Calculated properties

Q: What does HISS give for Ta4SnC2As (space group P-6m2)?
A: The density of electronic states g(E) within roughly 0.2 eV on either side of the Fermi level is 0.289 states/eV per atom.

Q: What does r2SCAN give for a sheet of HgGaTeI (remark: doubtful)?
A: The electron affinity (EA) is 3.80 eV.

In experiments on undoped ScVO4 (I41/amd), the optical gap is 3.49 eV (77 K, lowest band of the luminescence excitation spectrum).
Q: What does mTASK give for the point defect Ga(V) in zircon-type ScVO4 (1 in 8)?
A: The computed largest gap near EF is 3.235 eV and the computed ε(lowest unoccupied) − ε(highest occupied) is 0.000 eV.

Q: What does TM give for θ-Al2Cu?
A: The density of electronic states g(E) within roughly 0.4 eV on either side of the Fermi level is 0.339 states/eV per atom.

Q: What does OFR2 give for the point defect Ga(Si) in tantalum cobalt silicide (Ta2Co3Si) (space group P6_3/mmc) (1 in 6)?
A: The density of electronic states g(E) within roughly 0.4 eV on either side of the Fermi level is 1.022 states/eV per atom.

Task: estimate the r²SCAN+rVV10 result for the point defect Cs(Tl) (4-fold site) in thallium zirconium sulfide (Tl4ZrS4) (space group C2/m) (1 in 12).
Answer: computed largest gap near EF 1.523 eV and computed ε(lowest unoccupied) − ε(highest occupied) 1.523 eV

Q: What does r2SCAN give for Ir substituting for Ta in α-Ta2C (space group P-3m1) (8.33% Ir)?
A: The lattice constant a is 3.110 angstrom, the c is 4.873 angstrom, the average nearest-neighbor distance at the 3-coordinate dopant site is 2.238 angstrom and the atomic volume change ΔΩ/Ω0 is -1.448 %.

Q: What does LDA give for the point defect Zn(Al) (site 1 of 2) in scandium aluminum oxide (Sc9Al3O2) (space group P-3m1) (1 in 6) (remark: doubtful: it includes the strain energy of another functional's geometry)?
A: The energy of substitution is 0.44 eV.

Q: What does SG4 give for a (10-10) slab of intermetallic Y3PtGa3Sn2 (space group P-62m) (6.3 Å film) (remark: doubtful)?
A: The density of electronic states g(E) within roughly 0.2 eV on either side of the Fermi level is 0.499 states/eV per atom.

Q: What does HSE06 give for the neutral point defect V(O) (site 7 of 8) in HfTi2GeO8 (space group Pm) (24-atom cell, from the pure elements)?
A: The defect formation enthalpy ΔHf is 6.14 eV.

Task: estimate the r²SCAN+D3(BJ)-ATM result for the point defect Cl(Se) in Zn3Se2Te (space group I-4m2) (1 in 10).
Answer: computed largest gap near EF 1.522 eV and computed ε(lowest unoccupied) − ε(highest occupied) 0.000 eV

Task: estimate the N12 result for MgHgTe2 (space group I-42d).
Answer: electron effective mass m* 0.08 m_e

Task: estimate the SevenNet-0 (machine-learned potential) result for intermetallic AgPtCu10 (space group I4/mmm).
Answer: formation energy 0.01 eV atom⁻¹

Q: What does r²SCAN+rVV10 give for the point defect As(Si) in high-pressure clinoenstatite (MgSiO3) (1 in 8) (remark: doubtful: it includes the strain energy of another functional's geometry)?
A: The energy of substitution is 6.72 eV.

Q: What does PBEsol give for Ba substituting for Rb in RbBS3 (space group P21/c) (1 in 8)?
A: The energy of substitution is -0.75 eV.

Q: What does PBEsol give for the point defect Au(Co) in intermetallic NpCo2 (space group Fd-3m) (1 in 16)?
A: The atomic volume change ΔΩ/Ω0 is 3.910 %.

Q: What does r²SCAN+rVV10 give for the point defect Al(Zn) in intermetallic Y2Co2Zn (space group P4/mbm) (1 in 6) (remark: doubtful: it includes the strain energy of another functional's geometry)?
A: The energy of substitution is -1.94 eV.

Q: What does HSE06 give for the (010) surface of HfZrW2C4 (space group C2/m) (7.9 Å film)?
A: The density of electronic states g(E) within roughly 0.2 eV on either side of the Fermi level is 0.304 states/eV per atom.

Q: What does r2SCAN give for SrAu3Sn2 (space group C2/m)?
A: The volume per atom is 23.2 Å3/atom.

Task: estimate the r2SCAN result for Nb8Co (space group I4/mmm).
Answer: elastic constant C33 273.5 GPa, elastic constant C44 34.55 GPa, Poisson's ratio (Voigt–Reuss–Hill average) 0.380, longitudinal wave velocity of the polycrystalline aggregate 5.355 km/s, polycrystalline transverse sound velocity 2.357 km/s and ΘD (elastic) 307.5 K

Q: What does DD-r²SCANH give for HPN2 (space group P212121)?
A: The computed largest gap near EF is 7.749 eV and the computed ε(lowest unoccupied) − ε(highest occupied) is 7.749 eV.

Task: estimate the rev-vdW-DF2 result for W substituting for Ti in TiIrSi (space group P31m) (1 in 9) (remark: doubtful: it includes the strain energy of another functional's geometry).
Answer: energy of substitution 1.89 eV

Q: What does r2SCAN give for Ni substituting for Ir in YTiNbIr2 (space group I-4m2) (1 in 10)?
A: The energy of substitution is 1.51 eV.

Q: What does HSE06 give for Mn substituting for Nb in NbW2Ge2Si4 (space group Fmm2) (1 in 4)?
A: The density of electronic states g(E) within roughly 0.4 eV on either side of the Fermi level is 0.146 states/eV per atom.